First-principles data

At the SCAN level, Al4B3P3As4 (space group R3m) (-0.75% uniaxial strain along [0001]) shows a computed E_g of 0.83 eV.
At the HSE06 level, Rh2NpGe2 (space group I4/mmm) (+1.5% uniaxial strain along [001]) shows a computed E_g of 0.00 eV.
At the HSE06 level, Fe2Mn7O6 (space group C2/m) shows a computed E_g of 0.00 eV.
According to SCAN, Nb3TiSi2Sn2 (space group P-3m1) (P-3m1 order with 5% unlike pairs) has a computed E_g of 0.00 eV.
According to LDA, Cd3ZnS4 (space group P-43m) has a computed E_g of 1.17 eV.
According to N12-SX, RuNbSi (space group P-62m) has a computed E_g of 0.00 eV. Experimentally, RuNbSi (TiFeSi type, oI36, Ima2) has a band gap of 0 eV (a metal, no gap).
At the HSE06 level, Co2P2O7 (space group C2/m) (spins 120° spiral) shows a computed E_g of 4.43 eV.
At the HSE06 level, HgO (space group Pm-3m) shows a computed E_g of 0.00 eV. Experimentally, HgO (Pnma) has a band gap of 2.2 eV (at an unstated temperature).
According to HSE06, BiF3 (space group P6_3/mmc) (at 5 GPa) has a computed E_g of 6.93 eV.
According to HSE06, HfGeO4 (space group I41/a) (+2.4% biaxial strain in the (110) plane) has a computed E_g of 5.94 eV.
At the HSEsol level, Mo4Ti3 (space group I4/mmm) (-0.8% biaxial strain in the (001) plane) shows a computed E_g of 0.00 eV.
According to CAM-B3LYP, Ga6As5Sb (space group Pm) has a computed E_g of 3.18 eV.